First-principles data

We ran DFT-r2SCAN on cadmium dithiocyanate (Pm) and found that its formation enthalpy is 0.1 eV atom⁻¹. In the lab, Cd(SCN)2 (phase not stated) shows a formation enthalpy of 12.43 kcal/mol, or 0.077 eV/atom (298 K).
We ran r2SCAN+rVV10 on Be2ZnI4Br2 (Ibam) and found that its formation enthalpy is -0.8 eV atom⁻¹.
We ran DFT-r2SCAN on Ti2SnO6 (C2/m) and found that its formation enthalpy is -2.8 eV atom⁻¹.
We ran DFT-r2SCAN on NbHS2 (P63/mmc) and found that its formation enthalpy is -1.0 eV atom⁻¹.
We ran DFT-HSE06 on AgBiP2Se6 (R3) and found that its formation enthalpy is -0.2 eV atom⁻¹.
When Tl2I2O3 (P-1) is calculated with r2SCAN+rVV10, the formation enthalpy is -0.6 eV atom⁻¹.
We ran DFT-r2SCAN on CH (P-3m1) and found that its formation enthalpy is -0.1 eV atom⁻¹.
We ran DFT-r2SCAN on KAlC2N4 (I-42d) and found that its formation enthalpy is -0.6 eV atom⁻¹.
When ScAgTe2 (R-3m) is calculated with r2SCAN+rVV10, the formation enthalpy is -0.9 eV atom⁻¹.
We ran r2SCAN+rVV10 on potassium orthomolybdate (C2/m) and found that its formation enthalpy is -2.3 eV atom⁻¹. When it is measured, the formation enthalpy is -1498 kJ/mol (298.15 K).
When CuNaH3 (I4/mcm) is calculated with DFT-r2SCAN, the formation enthalpy is -0.1 eV atom⁻¹.
We ran r2SCAN+rVV10 on AuPo2Cl (Cmcm) and found that its formation enthalpy is -0.3 eV atom⁻¹.
When SnPbCa (Cmcm) is calculated with DFT-r2SCAN, the formation enthalpy is -0.5 eV atom⁻¹.
When tantalum oxydichloride (C2/m) is calculated with DFT-HSE06, the formation enthalpy is -2.0 eV atom⁻¹. In experiments on TaOCl2 (phase not stated), the formation enthalpy is -188 kcal/mol, or -2.038 eV/atom (298 K).
When CaSiH (Cmcm) is calculated with r2SCAN+rVV10, the formation enthalpy is -0.5 eV atom⁻¹.
When tetragonal yttrium digermanate is calculated with DFT-HSE06, the formation enthalpy is -2.7 eV atom⁻¹.